First-principles data

Q: What does r2SCAN meta-GGA give for a (110)-oriented surface of half-Heusler NbFeSb (16.8 Å slab) (remark: doubtful)?
A: The work function φ is 4.11 eV.

Task: estimate the GGA-PBEsol result for the (11-20) surface of Cd3Zn2S3Se2 (space group R3m) (4.1 Å film).
Answer: E_vac − E_VBM 5.90 eV

Q: What does PBEsol+D3(BJ)-ATM give for a neutral vacancy on the gallium sublattice in 3R-CuGaO₂ (28-atom simulation cell)?
A: The calculated widest DOS gap near the Fermi level E_F is 1.489 eV and the calculated ε(lowest unoccupied) − ε(highest occupied) is 0.000 eV.
In experiments on undoped CuGaO2 (R-3m), the band gap is 2.55 eV (powder, optical absorption).

Q: What does PET-OMAD-S+D3(BJ) (machine-learned potential) give for In5GaSe6 (space group Cm)?
A: The lowest zone-centre optic mode frequency (negative when imaginary) is 34.50 cm^-1.

Task: estimate the PW91 result for a (112̄0)-oriented surface of PdNiAgIn₂ (space group P3m1, No. 156) (8.7 Å slab) (remark: doubtful).
Answer: density of states N(E) averaged over approximately E_F ± 0.2 eV 0.574 states/eV per atom

Task: estimate the PBE+D3(BJ) result for a 2D slab of NbWS₄ (space group Cm, No. 8) (1 monolayer).
Answer: ΔH_f -0.96 eV atom⁻¹

Q: What does PBE+D3 give for the (10-10) surface of wurtzite AlP (space group P63mc) (6.6 Å film)?
A: The EA is 3.92 eV.

Task: estimate the r2SCAN meta-GGA result for Ba4ICl7 (space group Pm).
Answer: total (electronic + ionic) dielectric constant 10.8

Q: What does PET-OMAD-S (machine-learned potential) give for PdSeS (space group P2₁/c, No. 14)?
A: The ΔH_f is -0.30 eV atom⁻¹.

Task: estimate the DFT-LDA result for an antimony-for-tin substitution in alpha-SnO (with 25% antimony).
Answer: density of states N(E) averaged over approximately E_F ± 0.4 eV 0.221 states/eV per atom

Task: estimate the DFT-LDA result for a (101̄0)-oriented surface of GaAl₅N₆ (space group P31m, No. 157) (14.1 Å slab).
Answer: EA 3.19 eV

Q: What does revTPSS give for Se substituting for As in In3AsSb2 (space group P-3m1) (1 in 4) (remark: doubtful)?
A: The density of states N(E) averaged over approximately E_F ± 0.4 eV is 0.447 states/eV per atom.